With r²SCAN, we obtain for Mg$_6$Se$_4$TeS (Cm, No. 8) a ΔE$_f$ of -1.41 eV/atom.
With r²SCAN, we obtain for NbTaAsP (Imm2, No. 44) a ΔE$_f$ of -0.89 eV/atom.
As measured, LuH2O2Cl (P21/m) has a volume of 11.46 Å³/atom (140 K, diffraction). Calculations on LuH$_2$O$_2$Cl (P2$_1$/m, No. 11) with HSE06 yield a mean atomic volume of 11.7 Å3/atom.
Calculations on Sr$_4$Se$_2$BrCl$_3$ (Cm, No. 8) with r²SCAN yield a theoretical density of 3.658 g/cm3, an average nearest-neighbour interatomic distance of 2.963 angstrom, a unit-cell edge length a of 19.45 angstrom, a lattice constant b of 4.521 angstrom, a c of 7.833 angstrom and a cell angle beta (conventional cell) of 113.7 degrees.
With Stillinger-Weber (force field), we obtain for Zn$_2$Hg$_2$Se$_3$Te (Pm, No. 6) a lowest ω$_{opt}$(Γ) (< 0 if imaginary) of 51.84 1/cm.
With r²SCAN, we obtain for Ag$_3$Mg (Pmmm, No. 47) a DOS within ~0.2 eV of E$_F$ of 0.278 states/eV per atom, an average v$_F$ of 11.48 10⁵ m/s, an orientationally averaged unscreened plasma frequency of 8.205 eV and a ⟨ρλ⟩ (orientational average) of 9.716 10⁻¹⁶ Ω m².
With PBEsol+DMFT, we obtain for InPd$_3$ (R$\bar{3}$m, No. 166) a max. long-lived d moment (PM state) of 0.029 Bohr magnetons, a maximum equal-time d-shell moment of 0.673 Bohr magnetons and a quasiparticle mass enhancement factor m*/m$_b$ of 1.054.
Experiment gives unstrained MnO (Fm-3m) an ordered moment of 5 μB (for Mn, neutron diffraction). With PBEsol, we obtain for MnO (P6$_3$mc, No. 186) (at the lattice parameters of CdO) a largest on-site spin moment of 4.314 Bohr magnetons.
With B1WC, we obtain for ordered In0.5Ga0.25Al0.25As (#8) (lattice parameters set to In2GaAlSb4 values) (remark: doubtful: the k-mesh, or the interpolation on it, may be too coarse) a calculated minimum direct energy gap of 0.284 eV.
With PBEsol, we obtain for TiAlO3 (R-3) (+1% biaxial strain in the (0001) plane) a calculated band gap of 0.00 eV.
With MACE-MPA-0 (machine-learned potential), we obtain for Ni$_4$Mg$_2$AsP$_3$ (Amm2, No. 38) (remark: without LO-TO splitting) a highest-frequency Γ mode without LO–TO splitting of 447 1/cm.
With HSE06, we obtain for Hg$_4$CdSe$_5$ (I$\bar{4}$, No. 82) a calculated band gap of 0.17 eV.